DFT results

## AlN (aluminum nitride), +2% biaxial strain in (0001), no Poisson relaxation
DFT-HSE06 results
theoretical direct gap E_g,dir: 4.913 eV
measured: unstrained AlN (2H, P63mc): band gap = 6.2 eV (300 K)

## O₇TaY₃ [Cmmm, #65]
HSE06@PBE results
theoretical direct gap E_g,dir: 5.300 eV

## GeHfO₈Si₂ [Immm, #71]
DFT-PBEsol results
theoretical direct gap E_g,dir: 2.508 eV

## HfO₆Ti₂ [I4/mmm, #139], using the HfZr₂O₆ cell parameters
revPBE results
theoretical direct gap E_g,dir: 1.224 eV

## BiNa₂O₆Sb [R3, #146], +1% isotropic strain within the (0001) plane
HSE06@PBE results
theoretical direct gap E_g,dir: 2.852 eV

## ordered In₀.₇₅Ga₀.₂₅N [P3m1, #156]
PBEsol0 results
theoretical direct gap E_g,dir: 1.627 eV

## Hf₃N₈Si₃ [C2, #5]
HSE06@PBE results
theoretical direct gap E_g,dir: 3.079 eV

## ScInN2 [P-3m1]
DFT-HSE06 results
theoretical direct gap E_g,dir: 2.286 eV

## BiLiO₇V₂ [C2, #5]
B3LYP results
theoretical direct gap E_g,dir: 3.980 eV

## marcasite-type iron diselenide
GW (G0W0 from PBE) results
theoretical direct gap E_g,dir: 0.729 eV

## ordered Sn₀.₅Ge₀.₅O [Cm, #8]
PBE0@PBE results
theoretical direct gap E_g,dir: 3.429 eV

## trigonal tellurium, +1.5% isotropic strain within the (10-10) plane
DFT-PBE results
remark: doubtful: the gap is so narrow that the bands may be crossed or inverted
theoretical direct gap E_g,dir: 0.134 eV
measured: unstrained Te (hexagonal, P3121): band gap = 0.33 eV

## Ba₃O₉Ti₂Zr [P4mm, #99], +3% strain along [100], no Poisson relaxation
DFT-PBEsol results
theoretical direct gap E_g,dir: 1.969 eV

## Al₂InN₆Sc₃ [C2/m, #12], +1.5% isotropic strain within the (001) plane
DFT-r2SCAN results
theoretical direct gap E_g,dir: 1.246 eV

## α-quartz SiO2 [P3221], at 16 GPa
HSEsol results
theoretical direct gap E_g,dir: 8.598 eV
measured: SiO2 (P42/mnm) at ambient pressure: optical gap = 8.75 eV (single crystal, 290 K, optical absorption threshold)

## Ge₆HfSi₅ [P3m1, #156]
HSEsol results
theoretical direct gap E_g,dir: 0.988 eV

## ordered Ge₀.₂₅Si₀.₇₅ [P3m1, #156]
LAK results
theoretical direct gap E_g,dir: 1.335 eV

## O₉Pb₃SnTi₂ [P4/mmm, #123]
PBEsol0 results
theoretical direct gap E_g,dir: 3.642 eV

## GeO₆Zr₂ [P-3m1, #164]
DFT-PBE results
theoretical direct gap E_g,dir: 2.257 eV

## GeSeSnTe [Cm, #8]
DFT-HSE06 results
theoretical direct gap E_g,dir: 0.365 eV

## HfZr2Si3C6 [P31m], on the lattice of HfTi2Si3C6
DFT-PBE results
theoretical direct gap E_g,dir: 0.824 eV

## ordered Sn₀.₇₅Ge₀.₂₅O₂ [Pmmm, #47], +1.5% shear, axes [001] and [010]
revPBE+D3 results
theoretical direct gap E_g,dir: 0.435 eV

## MoS₃TeW [P3m1, #156]
rev-vdW-DF2 results
theoretical direct gap E_g,dir: 1.180 eV

## ordered AlP₀.₅As₀.₅ [P3m1, #156], -0.8% strain applied along the [0001] axis
HSE06@PBE results
theoretical direct gap E_g,dir: 2.657 eV